First-principles data

Zn7S5Se2 (I-4m2) was studied in PET-MAD-S 1.6+D3(BJ) (machine-learned potential), where its formation energy equals -0.99 eV per atom.
Sr2ZrTiO6 (P4/mbm) was studied in MACE-MPA-0 (machine-learned potential), where its formation energy equals -3.33 eV per atom.
tetragonal TiPbO3 was studied in revPBE, where its energy relative to the Pm-3m phase equals -65.07 meV atom⁻¹.
hexagonal GeC3 (P-6m2, #187) was studied in PBE+D3(BJ) (remark: doubtful), where its ⟨dNN⟩ equals 1.707 angstrom and its average of the 3 shortest interatomic distances from the Ge site equals 1.707 angstrom.
Within PET-MAD-S 1.6+D3(BJ) (machine-learned potential), trigonal SnTiSe4 (P3m1, #156) (remark: without LO-TO splitting) is found to have a highest-frequency Γ mode without LO–TO splitting of 298 cm⁻¹.
Within DFT (PBE), a nanosheet of ReMoS3Se (+0.75% uniaxial strain along the shortest lattice vector) is found to have a near-Fermi-level density of states (DOS, window half-width ≈ 0.2 eV) of 0.492 states/eV per atom.
GaS (R3m) was studied in PBE+D3(BJ), where its mh* (harmonic average over directions) equals 0.398 m₀.
Within DFT (PBE), hexagonal Al5Ta (P6_322, #182) is found to have a bulk elastic modulus of 110 GPa.
Within optB88-vdW, tetragonal PtS (P4_2/mmc, #131) (+1% biaxial strain parallel to (001)) is found to have an atomic volume of 19.4 Å³/atom. Experiment gives unstrained PtS (P42/mmc) a volume of 18.36 Å³/atom (diffraction).
trigonal In3NPAs (P3m1, #156) (uniaxially strained by +1.5% along [0001]) was studied in DFT (PBE), where its unit-cell edge length a equals 4.025 angstrom, its c-axis length equals 10.21 angstrom, its crystallographic density Dx equals 5.380 g/cm^3, its ⟨dNN⟩ equals 2.402 angstrom, its shortest bond length from N to its first coordination sphere equals 2.183 angstrom and its longest N–X distance (X = first-shell neighbor) equals 2.395 angstrom.
TiHf2NbO8 (Cmm2) (+4.5% shear strain between [001] and [100]) was studied in DFT-LDA, where its magnetic moment equals 0.07 μ_B/atom.
Within r2SCAN meta-GGA, orthorhombic MnCd3Te4 (Pmm2, #25) is found to have a mh* (harmonic average over directions) of 0.297 m₀ and a largest on-site spin moment of 4.394 μB.
orthorhombic W2S3Te (Imm2, #44) was studied in DFT (PBE) (remark: doubtful: the gap is so narrow that the bands may be inverted), where its CBM effective mass equals 0.43 m₀.
monoclinic NiCo3SiGe (Pm, #6) (+4.5% biaxial strain parallel to (010)) was studied in DFT (PBE), where its longest Si–X distance (X = first-shell neighbor) equals 2.905 angstrom and its ε⊥ (normal to the (010) plane) equals -4.038 %.
Within GLLB-SC, YAlO3 (R-3) (+1.5% biaxial strain in the (0001) plane) is found to have a theoretical band gap of 8.28 eV.
α-Ga2O3 (uniaxially strained by -2% along [0001]) was studied in DFT (PBEsol), where its atomic volume equals 9.6 Å³/atom. Experiment gives unstrained Ga2O3 (C2/m) a volume of 10.44 Å³/atom (273 K, diffraction).
Within GW (G₀W₀@PBE), monoclinic SiC (Cm, #8) is found to have a theoretical lowest direct bandgap of 3.383 eV. Experiment gives SiC (cubic, F-43m) a smallest direct gap of 6.0 eV (300 K).
orthorhombic Sn8CuAu (C222, #21) (-3.6% biaxial strain parallel to (100)) was studied in DFT (PBEsol), where its theoretical band gap equals 0.00 eV.
Within HSE06@PBE, a nanosheet of HfS2 is found to have a theoretical lowest direct bandgap of 3.187 eV.
Within DFT (PBE), orthorhombic Rh4FeCa2C4 (Fmmm, #69) is found to have an atomic volume of 12.7 Å³/atom.
Within DFT (PBE), monoclinic AlLuO3 (C2/m, #12) is found to have an atomic volume of 11.7 Å³/atom.
Sr2ScNbO6 (P4/mmm) was studied in DFT (PBEsol) (remark: doubtful), where its CBM effective mass equals 0.42 m₀.
Within DFT (PBE), rhombohedral CuHgSTe (R3m, #160) is found to have a formation energy of -0.05 eV per atom.
Within DFT (PBEsol), orthorhombic VNbTi2O8 (Immm, #71) (-2.4% biaxial strain parallel to (010)) is found to have an atomic volume of 10.2 Å³/atom.